Relaxed structures from a DFT study of Fe on Ta's site in LiTaO3 (R3c)

They can include metastable forms and reference structures, such as a clean host or a free molecule. Learned potentials proposed many of the starting structures, and made any amorphous part.

A periodic cell (1 Fe, 16 Li, 48 O and 15 Ta atoms, net moment 7 μB), relaxed in HSE06:
80
Lattice="5.1374 -8.8982 0 -5.1374 -8.8982 0 -5.1374 -2.9661 -9.201" pbc="T T T"
Li -7.68 -16.31 -9.193
Li -5.156 -11.839 -9.195
Li -7.692 -7.422 -9.16
Li 0.01 -11.855 -9.124
Ta -5.123 -14.822 -8.488
Ta -7.752 -10.381 -8.459
Ta -2.563 -10.411 -8.47
Ta -5.126 -5.921 -8.465
O -1.6 -11.744 -7.574
O -4.229 -19.483 -7.528
O -4.114 -16.13 -7.528
O -6.76 -15.089 -7.528
O -1.623 -15.045 -7.506
O -4.526 -13.299 -7.51
O -6.729 -11.693 -7.507
O -4.221 -10.599 -7.526
O -1.915 -8.893 -7.489
O -7.084 -8.845 -7.512
O -4.118 -7.255 -7.516
O -4.441 -4.434 -7.536
Li -5.075 -17.776 -6.983
Li -7.677 -13.423 -6.972
Li -5.156 -8.901 -6.891
Li -2.549 -13.349 -6.844
Fe -0.077 -11.964 -6.366
Ta -2.567 -16.314 -6.179
Ta -5.154 -11.838 -6.194
Ta -2.572 -7.438 -6.189
O -3.603 -17.623 -5.229
O -3.207 -14.786 -5.226
O -1.037 -13.159 -5.201
O -6.216 -13.137 -5.234
O -3.555 -12.084 -5.197
O -5.772 -10.311 -5.229
O -3.585 -8.725 -5.217
O -0.928 -7.699 -5.213
O -6.074 -7.618 -5.205
O -3.164 -5.882 -5.233
O -0.75 -10.402 -5.149
O -3.523 -3.084 -5.138
Li 0.009 -14.753 -4.627
Li -5.075 -14.785 -4.541
Li -2.666 -10.403 -4.53
Li 2.569 -10.308 -4.545
Ta -2.512 -13.336 -3.918
Ta -5.136 -8.878 -3.879
Ta 0.025 -8.844 -3.831
Ta -2.519 -4.509 -3.833
O 1.01 -10.241 -2.962
O -1.642 -18.026 -2.931
O -1.555 -14.651 -2.905
O -4.204 -13.594 -2.931
O 0.938 -13.553 -2.948
O -1.943 -11.792 -2.924
O -4.116 -10.189 -2.928
O -1.604 -9.092 -2.876
O -4.498 -7.365 -2.914
O 0.68 -7.372 -2.887
O -1.539 -5.807 -2.912
O -1.919 -2.954 -2.891
Li -5.096 -11.886 -2.287
Li -0.002 -11.874 -2.286
Li -2.551 -7.435 -2.194
Li 2.605 -7.409 -2.242
Ta -0.001 -14.833 -1.585
Ta -2.566 -10.379 -1.576
Ta 2.587 -10.393 -1.579
Ta 0.039 -5.907 -1.542
O 1.935 -8.847 -0.653
O -1.008 -16.131 -0.624
O -0.613 -13.291 -0.634
O -3.573 -11.692 -0.627
O 1.565 -11.684 -0.618
O -0.935 -10.594 -0.603
O -3.192 -8.838 -0.628
O -0.996 -7.216 -0.607
O -3.496 -6.138 -0.623
O 1.662 -6.129 -0.594
O -0.627 -4.393 -0.616
O -0.931 -1.696 -0.61

A periodic cell (1 Fe, 16 Li, 48 O and 15 Ta atoms, charge -1, net moment 4 μB), relaxed in HSE06 with forces of up to 0.13 eV/Å left:
80
Lattice="5.1374 -8.8982 0 -5.1374 -8.8982 0 -5.1374 -2.9661 -9.201" pbc="T T T"
Li -7.654 -7.429 -9.197
Li -2.571 -7.432 -9.181
Li 0.039 -11.886 -9.006
Ta -5.135 -14.836 -8.475
Ta -7.737 -10.384 -8.465
Ta -5.121 -5.917 -8.475
Ta -2.522 -10.414 -8.441
O -4.51 -4.424 -7.55
O -4.184 -19.514 -7.505
O -4.142 -16.143 -7.506
O -1.635 -15.056 -7.535
O -6.776 -15.035 -7.52
O -4.5 -13.309 -7.509
O -6.685 -11.679 -7.527
O -4.179 -10.605 -7.506
O -7.069 -8.843 -7.528
O -1.931 -8.848 -7.515
O -4.123 -7.254 -7.522
O -1.495 -11.66 -7.419
Li -5.134 -8.899 -6.908
Li -2.64 -4.398 -6.891
Li -2.47 -13.335 -6.836
Li -0.003 -9.006 -6.839
Ta -2.561 -16.318 -6.191
Ta -5.141 -11.867 -6.187
Fe -0.004 -11.871 -6.172
Ta -2.565 -7.414 -6.186
O -3.654 -3.17 -5.252
O -3.555 -17.605 -5.203
O -3.175 -14.775 -5.237
O -6.206 -13.135 -5.236
O -1.01 -13.15 -5.217
O -3.526 -12.075 -5.198
O -5.766 -10.324 -5.231
O -0.616 -10.284 -5.217
O -3.565 -8.718 -5.211
O -6.063 -7.622 -5.218
O -0.94 -7.595 -5.211
O -3.222 -5.879 -5.229
Li -0.007 -14.781 -4.65
Li -2.528 -10.398 -4.621
Li 2.532 -10.371 -4.601
Li 0.063 -5.955 -4.514
Ta -2.518 -13.335 -3.913
Ta -0.036 -8.951 -3.923
Ta -5.137 -8.899 -3.882
Ta -2.603 -4.471 -3.893
O -1.979 -2.903 -2.967
O -1.639 -18.007 -2.922
O -1.565 -14.662 -2.903
O -4.189 -13.583 -2.946
O 0.913 -13.564 -2.91
O -1.935 -11.809 -2.919
O -4.142 -10.206 -2.91
O 1.002 -10.184 -2.891
O -1.652 -9.109 -2.909
O -4.506 -7.375 -2.91
O 0.609 -7.354 -2.938
O -1.595 -5.724 -2.924
Li -0.001 -11.867 -2.29
Li 2.532 -7.424 -2.297
Li -0.003 -3.021 -2.291
Li -2.542 -7.412 -2.231
Ta -0.007 -14.844 -1.58
Ta -2.568 -10.383 -1.584
Ta 2.577 -10.391 -1.585
Ta 0.043 -5.954 -1.584
O -0.604 -4.404 -0.659
O -0.984 -16.152 -0.583
O -0.625 -13.307 -0.615
O -3.558 -11.697 -0.621
O 1.57 -11.692 -0.617
O -0.93 -10.597 -0.616
O -3.185 -8.85 -0.618
O 1.975 -8.865 -0.585
O -1.002 -7.232 -0.632
O 1.656 -6.171 -0.6
O -3.502 -6.146 -0.616
O -0.929 -1.711 -0.63
Li -0.005 -8.877 -0.008

A periodic cell (1 Fe, 16 Li, 48 O and 15 Ta atoms, charge +5, net moment 2 μB), relaxed in DD-RSH-CAM with forces of up to 0.15 eV/Å left:
80
Lattice="5.1374 -8.8982 0 -5.1374 -8.8982 0 -5.1374 -2.9661 -9.201" pbc="T T T"
Li -2.728 -16.402 -9.158
Li -7.654 -16.155 -9.142
Li -5.041 -11.964 -9.132
Ta -2.67 -10.227 -8.655
Ta -5.263 -6.184 -8.686
Ta -7.539 -10.397 -8.561
Ta -5.1 -14.842 -8.526
O -0.474 -12.233 -7.762
O -1.733 -12.015 -7.603
O -4.053 -16.046 -7.46
O -6.679 -15.176 -7.476
O -4.588 -13.336 -7.454
O -4.153 -10.679 -7.524
O -1.927 -8.978 -7.451
O -7.093 -8.858 -7.494
O -4.093 -7.195 -7.522
O -1.528 -15.006 -7.434
O -6.74 -11.68 -7.426
O -4.171 -19.328 -7.274
Li -5.159 -17.568 -6.986
Li -2.776 -13.585 -6.854
Li -7.267 -13.504 -6.823
Li -5.12 -8.919 -6.827
Ta -2.508 -16.356 -6.158
Ta -5.09 -11.824 -6.164
Ta -2.606 -7.447 -6.192
Fe 0.128 -11.695 -5.989
Li -5.102 -14.863 -5.476
O -3.119 -5.854 -5.257
O -3.59 -17.589 -5.182
O -3.09 -14.739 -5.212
O -6.164 -13.162 -5.213
O -3.495 -12.131 -5.168
O -5.714 -10.331 -5.187
O -3.579 -8.722 -5.192
O -6.045 -7.651 -5.171
O -0.92 -7.745 -5.219
O -0.819 -13.158 -5.091
O -0.825 -10.367 -5.051
O -3.381 -3.037 -5.094
Li -2.46 -19.154 -4.492
Li -2.713 -10.41 -4.474
Li -5.048 -6.006 -4.535
Ta -5.108 -8.894 -3.881
Ta -2.663 -13.38 -3.788
Ta 0.022 -8.795 -3.801
Ta -2.456 -4.56 -3.807
O 0.964 -13.598 -2.968
O 1.016 -10.236 -2.988
O -1.588 -18.091 -2.896
O -1.58 -14.621 -2.867
O -1.963 -11.813 -2.9
O -4.076 -10.143 -2.853
O -4.544 -7.376 -2.873
O -1.929 -3.005 -2.881
O -4.25 -13.513 -2.79
O -1.557 -9.078 -2.799
O 0.766 -7.377 -2.806
O -1.574 -5.898 -2.828
Li -2.394 -16.379 -2.45
Li -5.167 -11.728 -2.489
Li -0.001 -11.894 -2.307
Li -2.673 -7.507 -2.324
Ta 0.004 -6.002 -1.684
Ta 0.012 -14.816 -1.574
Ta 2.542 -10.422 -1.606
Ta -2.527 -10.387 -1.538
Li -5.138 -8.932 -0.739
O -0.938 -1.81 -0.66
O -1.03 -16.135 -0.613
O -0.601 -13.305 -0.604
O 1.564 -11.713 -0.615
O -0.918 -10.606 -0.57
O 1.993 -8.879 -0.617
O -3.178 -8.841 -0.552
O -3.526 -6.206 -0.564
O -0.753 -4.548 -0.559
O -3.596 -11.581 -0.467
O -0.907 -7.274 -0.53
O 1.605 -6.026 -0.548

A periodic cell (1 Fe, 16 Li, 48 O and 15 Ta atoms, charge +4, net moment 3 μB), relaxed in DD-RSH-CAM with forces of up to 0.15 eV/Å left:
80
Lattice="5.1374 -8.8982 0 -5.1374 -8.8982 0 -5.1374 -2.9661 -9.201" pbc="T T T"
Li -2.725 -16.41 -9.169
Li -5.046 -11.965 -9.151
Li -7.656 -16.169 -9.123
Ta -2.669 -10.209 -8.652
Ta -5.27 -6.219 -8.707
Ta -7.532 -10.403 -8.571
Ta -5.098 -14.853 -8.505
O -0.462 -12.179 -7.803
O -4.072 -16.082 -7.461
O -6.702 -15.137 -7.488
O -1.694 -11.91 -7.54
O -4.145 -10.665 -7.515
O -7.09 -8.87 -7.497
O -1.952 -8.915 -7.484
O -4.107 -7.189 -7.52
O -1.541 -15.014 -7.45
O -4.567 -13.342 -7.449
O -6.709 -11.684 -7.442
O -4.137 -19.365 -7.309
Li -5.194 -17.655 -6.885
Li -2.731 -13.554 -6.851
Li -7.288 -13.474 -6.818
Li -5.107 -8.904 -6.821
Ta -2.51 -16.357 -6.163
Ta -5.08 -11.825 -6.165
Ta -2.591 -7.417 -6.18
Fe 0.071 -11.645 -5.94
Li -5.094 -14.852 -5.376
O -3.151 -5.817 -5.272
O -3.573 -17.575 -5.176
O -3.081 -14.735 -5.224
O -6.168 -13.148 -5.207
O -3.488 -12.128 -5.165
O -5.707 -10.333 -5.187
O -3.567 -8.705 -5.187
O -6.046 -7.658 -5.172
O -0.941 -7.635 -5.198
O -0.842 -13.185 -5.095
O -0.732 -10.287 -5.095
O -3.395 -3.023 -5.077
Li -2.452 -19.151 -4.482
Li -2.594 -10.407 -4.537
Li -5.065 -5.994 -4.549
Ta -5.089 -8.9 -3.877
Ta -0.045 -8.933 -3.895
Ta -2.652 -13.381 -3.787
Ta -2.479 -4.547 -3.805
O 0.949 -13.589 -2.953
O -1.568 -18.092 -2.883
O -1.581 -14.644 -2.868
O -1.971 -11.845 -2.861
O -4.082 -10.161 -2.852
O 1.042 -10.215 -2.931
O -4.532 -7.379 -2.871
O 0.722 -7.412 -2.856
O -1.932 -3.001 -2.873
O -4.255 -13.526 -2.818
O -1.591 -9.099 -2.805
O -1.602 -5.884 -2.835
Li -2.444 -16.405 -2.487
Li -5.166 -11.753 -2.508
Li 0.003 -11.879 -2.296
Li -2.661 -7.511 -2.324
Ta 0.017 -6.071 -1.754
Ta 0.007 -14.821 -1.569
Ta 2.542 -10.409 -1.588
Ta -2.532 -10.401 -1.535
Li -5.146 -8.937 -0.693
O -1.028 -16.133 -0.601
O -0.6 -13.313 -0.595
O 1.567 -11.712 -0.599
O -0.918 -10.618 -0.569
O 1.997 -8.871 -0.603
O -0.911 -7.298 -0.558
O -3.521 -6.216 -0.576
O 1.593 -6.041 -0.575
O -0.753 -4.575 -0.578
O -0.932 -1.81 -0.638
O -3.6 -11.608 -0.477
O -3.186 -8.859 -0.537

A periodic cell (1 Fe, 16 Li, 48 O and 15 Ta atoms, charge +3, net moment 4 μB), relaxed in DD-RSH-CAM with forces of up to 0.20 eV/Å left:
80
Lattice="5.1374 -8.8982 0 -5.1374 -8.8982 0 -5.1374 -2.9661 -9.201" pbc="T T T"
Li -5.019 -11.966 -9.17
Li -2.712 -16.341 -9.13
Li -2.523 -7.415 -9.117
Ta -7.548 -10.38 -8.571
Ta -5.249 -6.202 -8.644
Ta -5.157 -14.828 -8.484
Ta -2.54 -10.362 -8.468
O -1.674 -15.118 -7.558
O -4.216 -19.204 -7.464
O -4.13 -16.062 -7.468
O -6.766 -15.076 -7.51
O -4.559 -13.27 -7.525
O -1.484 -11.611 -7.538
O -4.179 -10.621 -7.501
O -7.134 -8.889 -7.492
O -1.952 -8.822 -7.52
O -4.148 -7.243 -7.498
O -6.759 -11.658 -7.419
Li -2.607 -13.365 -7.125
O -4.75 -4.534 -7.128
Li -5.207 -17.537 -6.847
Li -7.43 -13.446 -6.774
Li -5.129 -8.912 -6.801
Fe -0.06 -11.496 -6.255
Ta -2.562 -16.304 -6.153
Ta -5.09 -11.835 -6.178
Ta -2.596 -7.425 -6.175
O -0.276 -13.504 -6.025
O -3.624 -17.568 -5.206
O -3.079 -14.705 -5.198
O -6.155 -13.132 -5.209
O -3.451 -12.124 -5.196
O -5.706 -10.335 -5.194
O -3.588 -8.692 -5.186
O -6.083 -7.667 -5.204
O -0.958 -7.647 -5.208
O -3.118 -5.833 -5.234
O -3.489 -2.98 -5.184
O -0.731 -10.324 -5.047
Li -5.165 -14.886 -4.911
Li -2.515 -19.171 -4.517
Li -2.601 -10.394 -4.492
Li -5.01 -6.098 -4.511
Ta -0.068 -8.952 -3.884
Ta -5.139 -8.9 -3.869
Ta -2.495 -4.5 -3.811
Ta -2.773 -13.341 -3.738
O -1.547 -14.552 -2.969
O 0.936 -13.538 -2.985
O -1.603 -18.048 -2.882
O -2.004 -11.819 -2.894
O -4.115 -10.163 -2.868
O 1.019 -10.176 -2.887
O 0.656 -7.354 -2.915
O -4.542 -7.332 -2.946
O -1.572 -5.797 -2.86
O -1.939 -2.937 -2.886
O -4.312 -13.494 -2.797
O -1.638 -9.081 -2.8
Li -5.204 -11.725 -2.37
Li -2.652 -7.428 -2.388
Li -2.471 -16.359 -2.286
Li -0.038 -11.85 -2.304
Ta 0.014 -14.792 -1.598
Ta 2.538 -10.405 -1.573
Ta 0.064 -6.088 -1.627
Ta -2.584 -10.366 -1.523
O -1.024 -16.081 -0.667
O -0.593 -13.285 -0.618
O 1.54 -11.672 -0.591
O -0.961 -10.595 -0.587
O 2.007 -8.858 -0.591
O -0.941 -7.338 -0.576
O -3.492 -6.189 -0.648
O 1.626 -6.137 -0.604
O -0.721 -4.555 -0.578
O -0.943 -1.774 -0.582
O -3.622 -11.647 -0.52
O -3.268 -8.873 -0.492
Li -5.267 -8.916 -0.367

A periodic cell (1 Fe, 16 Li, 48 O and 15 Ta atoms, charge +1, net moment 4 μB), relaxed in DD-RSH-CAM:
80
Lattice="5.1374 -8.8982 0 -5.1374 -8.8982 0 -5.1374 -2.9661 -9.201" pbc="T T T"
Li -7.69 -16.309 -9.184
Li -2.572 -16.312 -9.185
Li -5.134 -11.878 -9.184
Ta -5.138 -14.835 -8.498
Ta -7.737 -10.374 -8.467
Ta -2.558 -10.413 -8.46
Ta -5.112 -5.91 -8.459
O -4.228 -19.427 -7.554
O -4.093 -16.084 -7.515
O -6.753 -15.105 -7.525
O -1.598 -15.017 -7.484
O -4.571 -13.291 -7.523
O -6.745 -11.664 -7.478
O -1.603 -11.739 -7.54
O -4.204 -10.624 -7.51
O -1.925 -8.905 -7.478
O -7.093 -8.831 -7.518
O -4.107 -7.231 -7.506
O -4.447 -4.412 -7.547
Li -5.068 -17.727 -6.973
Li -7.653 -13.448 -7.017
Li -2.671 -13.357 -7.015
Li -5.137 -8.904 -6.895
Fe 0.005 -11.855 -6.462
Ta -2.538 -16.314 -6.189
Ta -5.156 -11.847 -6.186
Ta -2.576 -7.447 -6.185
O -3.603 -17.564 -5.219
O -3.118 -14.739 -5.222
O -6.21 -13.133 -5.216
O -3.541 -12.126 -5.207
O -0.707 -10.411 -5.154
O -5.75 -10.324 -5.219
O -3.582 -8.718 -5.208
O -0.928 -7.71 -5.213
O -6.067 -7.643 -5.211
O -3.131 -5.896 -5.215
O -3.52 -3.068 -5.155
O -0.89 -13.198 -5.14
Li -5.135 -14.839 -4.629
Li -2.642 -10.436 -4.552
Li -5.059 -5.975 -4.55
Li 2.567 -10.303 -4.53
Ta -5.139 -8.901 -3.882
Ta -2.652 -13.363 -3.826
Ta 0.032 -8.819 -3.82
Ta -2.515 -4.518 -3.825
O 0.924 -13.571 -2.972
O -1.94 -11.803 -2.97
O 1.016 -10.213 -2.966
O -1.63 -18.048 -2.928
O -1.592 -14.617 -2.873
O -4.238 -13.555 -2.879
O -4.107 -10.178 -2.918
O -1.591 -9.098 -2.875
O -4.542 -7.358 -2.929
O 0.662 -7.34 -2.884
O -1.543 -5.79 -2.882
O -1.95 -2.962 -2.883
Li -0.003 -11.874 -2.288
Li -2.59 -7.442 -2.231
Li 2.605 -7.423 -2.23
Li -0.011 -2.941 -2.23
Ta -0.009 -14.836 -1.585
Ta -2.56 -10.377 -1.586
Ta 2.579 -10.394 -1.58
Ta 0.005 -5.931 -1.49
O -1.018 -16.122 -0.624
O -0.601 -13.298 -0.625
O -3.577 -11.676 -0.632
O 1.553 -11.663 -0.612
O -0.946 -10.616 -0.613
O 1.955 -8.855 -0.64
O -3.169 -8.847 -0.623
O -0.999 -7.232 -0.579
O -3.505 -6.157 -0.64
O 1.631 -6.144 -0.572
O -0.624 -4.408 -0.584
O -0.939 -1.719 -0.62
Li -5.128 -8.904 -0.066

A periodic cell (1 Fe, 16 Li, 48 O and 15 Ta atoms, net moment 3 μB), relaxed in DD-RSH-CAM with forces of up to 0.15 eV/Å left:
80
Lattice="5.1374 -8.8982 0 -5.1374 -8.8982 0 -5.1374 -2.9661 -9.201" pbc="T T T"
Li -7.691 -7.426 -9.168
Li 0.012 -11.857 -9.136
Ta -5.123 -14.822 -8.489
Ta -7.75 -10.381 -8.463
Ta -2.564 -10.413 -8.464
Ta -5.127 -5.923 -8.461
O -1.594 -11.724 -7.57
O -4.216 -19.497 -7.534
O -4.108 -16.118 -7.53
O -6.748 -15.104 -7.526
O -1.615 -15.061 -7.503
O -4.545 -13.305 -7.507
O -6.726 -11.679 -7.504
O -4.212 -10.617 -7.52
O -1.93 -8.901 -7.479
O -7.103 -8.846 -7.509
O -4.108 -7.237 -7.508
O -4.47 -4.44 -7.529
Li -5.066 -17.769 -6.999
Li -7.681 -13.433 -6.991
Li -2.555 -13.352 -6.856
Li -5.159 -8.901 -6.9
Fe -0.082 -11.957 -6.364
Ta -2.569 -16.314 -6.179
Ta -5.156 -11.842 -6.193
Ta -2.568 -7.439 -6.186
O -3.613 -17.606 -5.228
O -3.201 -14.796 -5.22
O -1.055 -13.154 -5.2
O -6.229 -13.118 -5.232
O -3.569 -12.101 -5.194
O -0.749 -10.392 -5.16
O -5.754 -10.315 -5.227
O -3.591 -8.706 -5.212
O -0.937 -7.709 -5.205
O -6.088 -7.634 -5.201
O -3.144 -5.882 -5.232
O -3.533 -3.083 -5.146
Li 0.007 -14.751 -4.635
Li -2.567 -19.198 -4.545
Li -5.065 -14.777 -4.541
Li -2.674 -10.406 -4.529
Ta -2.504 -13.34 -3.93
Ta -5.134 -8.878 -3.882
Ta 0.025 -8.832 -3.825
Ta -2.51 -4.516 -3.828
O 0.95 -13.564 -2.953
O 1.013 -10.224 -2.97
O -1.63 -18.041 -2.929
O -1.545 -14.635 -2.906
O -4.193 -13.613 -2.922
O -1.961 -11.796 -2.925
O -4.108 -10.173 -2.928
O -1.59 -9.101 -2.87
O -4.515 -7.371 -2.908
O 0.671 -7.374 -2.875
O -1.532 -5.794 -2.906
O -1.937 -2.959 -2.888
Li -5.092 -11.888 -2.292
Li -0.004 -11.874 -2.296
Li -2.526 -16.305 -2.243
Li -2.549 -7.438 -2.193
Ta -0.002 -14.834 -1.59
Ta -2.564 -10.38 -1.581
Ta 2.587 -10.393 -1.581
Ta 0.046 -5.901 -1.536
O 1.955 -8.852 -0.651
O -1.013 -16.113 -0.62
O -0.597 -13.294 -0.633
O -3.578 -11.669 -0.621
O 1.559 -11.668 -0.616
O -0.946 -10.609 -0.6
O -3.175 -8.842 -0.628
O -0.999 -7.199 -0.608
O -3.508 -6.151 -0.625
O 1.655 -6.141 -0.586
O -0.606 -4.396 -0.61
O -0.944 -1.71 -0.607
Li -2.542 -13.343 0
Li -0.02 -8.872 -0.004

A periodic cell (1 Fe, 16 Li, 48 O and 15 Ta atoms, charge -1, net moment 4 μB), relaxed in DD-RSH-CAM with forces of up to 0.15 eV/Å left:
80
Lattice="5.1374 -8.8982 0 -5.1374 -8.8982 0 -5.1374 -2.9661 -9.201" pbc="T T T"
Li -7.644 -7.422 -9.189
Li -2.565 -7.417 -9.186
Li 0.024 -11.889 -9.043
Ta -5.125 -14.839 -8.481
Ta -7.749 -10.375 -8.471
Ta -2.567 -10.399 -8.473
Ta -5.126 -5.913 -8.464
O -4.208 -19.498 -7.552
O -4.13 -16.121 -7.507
O -6.766 -15.076 -7.534
O -1.628 -15.068 -7.524
O -4.551 -13.301 -7.511
O -6.73 -11.672 -7.494
O -1.604 -11.694 -7.544
O -4.215 -10.606 -7.526
O -1.964 -8.867 -7.501
O -7.094 -8.845 -7.52
O -4.118 -7.222 -7.502
O -4.518 -4.413 -7.531
Li -2.617 -4.488 -6.98
Li -5.146 -8.885 -6.903
Li -2.503 -13.354 -6.834
Li -0.016 -9.008 -6.834
Fe -0.117 -11.844 -6.277
Ta -2.568 -16.316 -6.182
Ta -5.15 -11.85 -6.195
Ta -2.554 -7.408 -6.181
O -3.562 -17.595 -5.199
O -3.188 -14.791 -5.234
O -1.066 -13.151 -5.2
O -6.219 -13.109 -5.22
O -3.556 -12.085 -5.201
O -5.745 -10.313 -5.226
O -0.616 -10.287 -5.207
O -3.57 -8.693 -5.205
O -6.073 -7.631 -5.213
O -0.945 -7.613 -5.202
O -3.175 -5.85 -5.24
O -3.49 -3.065 -5.154
Li -0.006 -14.747 -4.675
Li -2.528 -10.399 -4.633
Li -2.529 -19.196 -4.53
Li 0.071 -5.983 -4.511
Ta -2.506 -13.341 -3.926
Ta -0.026 -8.973 -3.923
Ta -5.12 -8.891 -3.881
Ta -2.52 -4.504 -3.826
O -1.624 -18.039 -2.933
O -1.551 -14.647 -2.901
O -4.202 -13.617 -2.945
O 0.942 -13.548 -2.948
O -1.968 -11.817 -2.903
O -4.128 -10.181 -2.905
O 1.031 -10.217 -2.921
O -1.626 -9.126 -2.896
O -4.51 -7.37 -2.911
O 0.605 -7.39 -2.921
O -1.564 -5.791 -2.899
O -1.937 -2.957 -2.877
Li -0.007 -11.869 -2.285
Li 2.54 -7.429 -2.326
Li -2.543 -7.45 -2.222
Li 0.035 -3.028 -2.244
Ta -0.009 -14.846 -1.588
Ta -2.564 -10.383 -1.583
Ta 2.582 -10.385 -1.577
Ta 0.052 -5.958 -1.587
O -1 -16.112 -0.601
O -0.596 -13.298 -0.629
O -3.573 -11.674 -0.613
O 1.567 -11.666 -0.6
O -0.939 -10.614 -0.612
O -3.166 -8.847 -0.624
O 1.957 -8.849 -0.639
O -0.998 -7.216 -0.604
O 1.662 -6.159 -0.613
O -3.502 -6.148 -0.635
O -0.58 -4.409 -0.638
O -0.94 -1.711 -0.61
Li -0.021 -8.886 -0.008

A periodic cell (16 Li, 48 O and 16 Ta atoms), relaxed in DD-RSH-CAM:
80
Lattice="5.1374 -8.8982 0 -5.1374 -8.8982 0 -5.1374 -2.9661 -9.201" pbc="T T T"
Li -2.595 -16.345 -9.189
Li -5.135 -11.87 -9.188
Li -2.56 -7.421 -9.182
Li -5.122 -2.995 -9.172
Ta -5.137 -14.836 -8.486
Ta -7.707 -10.389 -8.479
Ta -2.57 -10.39 -8.479
Ta -5.143 -5.945 -8.487
O -4.192 -19.514 -7.518
O -4.115 -16.119 -7.518
O -6.757 -15.073 -7.518
O -1.618 -15.062 -7.505
O -4.527 -13.308 -7.519
O -6.694 -11.673 -7.508
O -1.556 -11.675 -7.508
O -4.194 -10.621 -7.517
O -7.095 -8.858 -7.519
O -1.956 -8.863 -7.516
O -4.117 -7.221 -7.509
O -4.527 -4.403 -7.525
Li -2.555 -13.369 -6.872
Li -5.135 -8.912 -6.883
Li -0.016 -8.923 -6.867
Li -2.575 -4.446 -6.875
Ta -2.565 -16.323 -6.183
Ta -5.134 -11.874 -6.181
Ta 0.005 -11.879 -6.184
Ta -2.571 -7.423 -6.183
O -3.58 -17.603 -5.212
O -3.179 -14.79 -5.219
O -6.14 -13.167 -5.21
O -1.01 -13.159 -5.212
O -3.512 -12.103 -5.21
O -5.741 -10.344 -5.219
O -0.6 -10.34 -5.224
O -3.579 -8.713 -5.215
O -6.078 -7.652 -5.213
O -0.939 -7.647 -5.217
O -3.168 -5.892 -5.218
O -3.507 -3.204 -5.217
Li -5.135 -14.842 -4.66
Li -2.561 -10.401 -4.591
Li 2.559 -10.384 -4.586
Li -5.127 -5.933 -4.59
Ta -2.572 -13.359 -3.878
Ta -5.136 -8.904 -3.881
Ta -0.004 -8.904 -3.881
Ta -2.567 -4.457 -3.877
O -1.619 -18.034 -2.913
O -1.555 -14.643 -2.91
O -4.19 -13.573 -2.907
O 0.943 -13.584 -2.918
O -1.956 -11.824 -2.921
O -4.124 -10.196 -2.911
O 1.02 -10.189 -2.917
O -1.622 -9.136 -2.917
O -4.525 -7.376 -2.917
O 0.609 -7.377 -2.911
O -1.563 -5.738 -2.898
O -1.951 -2.925 -2.922
Li -5.137 -11.868 -2.344
Li -0.001 -11.873 -2.304
Li -2.569 -7.421 -2.263
Li 2.585 -7.435 -2.262
Ta 0 -14.84 -1.581
Ta -2.566 -10.393 -1.58
Ta 2.572 -10.391 -1.58
Ta 0.004 -5.943 -1.584
O -1.016 -16.126 -0.615
O -0.608 -13.309 -0.621
O -3.572 -11.67 -0.604
O 1.557 -11.679 -0.618
O -0.94 -10.614 -0.614
O -3.17 -8.854 -0.62
O 1.967 -8.857 -0.622
O -1.01 -7.225 -0.611
O -3.513 -6.169 -0.613
O 1.625 -6.168 -0.609
O -0.601 -4.414 -0.61
O -0.944 -1.717 -0.608
